DFT results

| Crystal | Space group | Case | Functional | Remark | Highest-frequency Γ mode without LO–TO splitting [1/cm] | lab value |
|---|---|---|---|---|---|---|
| zinc-blende SiC | - | - | PET-OMAD-S (machine-learned potential) | without LO-TO splitting | 781 | highest zone-centre phonon 797.5 cm⁻¹ (3C (zinc blende), 292 K, FTIR reflectance) |
| Ca2RhPt3 | R-3m | +4.5% shear strain between [1-100] and [0001] | GGA-PBEsol | without LO-TO splitting | 249 | - |
| stannite Cu2CdGeS4 | - | - | GGA-PBEsol | without LO-TO splitting | 369 | Cu2CdGeS4 (Pmn21): highest zone-centre phonon 388 cm⁻¹ (powder, 295 K, micro-Raman) |
| CrNbC2 | Pmm2 | - | MACE-MPA-0 (machine-learned potential) | without LO-TO splitting | 554 | - |